DFT results

1. Ni: PBE+D3 volume 10.5 Å³ per atom; vs experimental value: volume 10.94 Å³/atom (293 K, diffraction)
2. monoclinic ZnWO4 in No. 13, on the r2SCAN structure: G0W0@HSE06 computed least direct gap 4.94 eV
3. V2AlC MAX phase in P63/mmc: revTPSS isotropic shear modulus 140 GPa, isotropic Young's modulus 335 GPa, isotropic Poisson's ratio 0.197, elastic constant C11 354 GPa, elastic constant C12 80.0 GPa, elastic constant C13 112 GPa; vs experimental value: shear modulus 116 GPa, Young's modulus 235 GPa, Poisson's ratio 0.2 (211 MAX phase)
4. 3C-SiC in No. 216: r2SCAN+D4 TO phonon at Γ 805 cm⁻¹; vs experimental value: zone-centre TO phonon 793 cm⁻¹ (3C (zincblende), inelastic X-ray scattering)
5. gadolinium gallium garnet (Gd3Ga5O12): vdW-DF2 bulk modulus 137 GPa; vs experimental value: bulk modulus 172 GPa (garnet, single crystal, 298 K, from single-crystal stiffnesses)
6. orthorhombic BaLa2In2S7 in No. 55: r²SCAN lattice constant a 11.678 Å, lattice constant b 12.505 Å, lattice constant c 4.090 Å
7. orthorhombic KNb3O8 in No. 63: vdW-DF-cx lattice constant a 3.806 Å, lattice constant b 21.339 Å, lattice constant c 8.944 Å; vs experimental value: a = 3.799, b = 21.16, c = 8.903 Å (diffraction, on the paper's own axes)
8. L21 Pd2ZrIn: r²SCAN formation energy -0.75 eV per atom
9. B2 LuIr in Pm-3m: r2SCAN, corrected for spin-orbit coupling formation energy -1.01 eV per atom; vs experimental value: formation enthalpy -171 kJ/mol, or -0.886 eV/atom (298 K, high temperature calorimetry)
10. vacancy-ordered double perovskite Cs2SnBr6 in No. 225: AM05 formation energy -1.24 eV per atom
11. α-CaB4O7: HSEsol computed band gap 7.54 eV
12. CsCl-type YMg: GGA-PBEsol elastic constant C33 52.6 GPa, elastic constant C44 39.8 GPa, elastic constant C66 39.8 GPa; vs experimental value: C44 39 GPa